Computed values

Ti3WSe5TeS2 in No. 156
functional: DFT-LDA
electronic density of states near the Fermi level (within about 0.4 eV): 0.449 states/eV per atom

GaInN2 in No. 156
functional: GFN1-xTB (tight binding)
remark: without LO-TO splitting
highest Γ-point phonon frequency: 465 cm^-1

NbMoCN in No. 160
functional: DFT-LDA
electronic density of states near the Fermi level (within about 0.2 eV): 0.394 states/eV per atom

Fe3Cs5O6 in No. 122
functional: PBE+U
highest spin magnetic moment among all atomic sites: 4.110 μ_B

ferroelectric lithium tantalate in No. 161, +1.2% (0001) biaxial strain
functional: DFT (PBEsol)
atomic volume: 11 Å³ per atom
measured: unstrained LiTaO3 (R3c): volume = 10.57 Å³/atom (293 K, diffraction)

Mg5Se4Te in No. 44
functional: HSE06 hybrid DFT
calculated bandgap energy: 2.9 eV

SnPb2S3 in No. 164
functional: HSE06 hybrid DFT
calculated bandgap energy: 0.5 eV

Nb4CN3 in No. 6, (100)-plane biaxial strain: -1.5%, cell clamped out of plane
functional: DFT-LDA
electronic density of states near the Fermi level (within about 0.2 eV): 0.436 states/eV per atom

BaMn7O12 in Im-3
functional: PBE+U
total magnetic moment per atom: 1.4 Bohr magnetons per atom

WNbO4 in No. 119
functional: MS2
electronic density of states near the Fermi level (within about 0.2 eV): 0.237 states/eV per atom

Bi4Cu7Mn in No. 38
functional: DFT (PBEsol)
total magnetic moment per atom: 0.3 Bohr magnetons per atom

B1 indium phosphide, fixed InAs cell
functional: DFT (PBEsol)
electronic density of states near the Fermi level (within about 0.2 eV): 0.609 states/eV per atom
avg. Fermi velocity v_F: 6.956 10⁵ m/s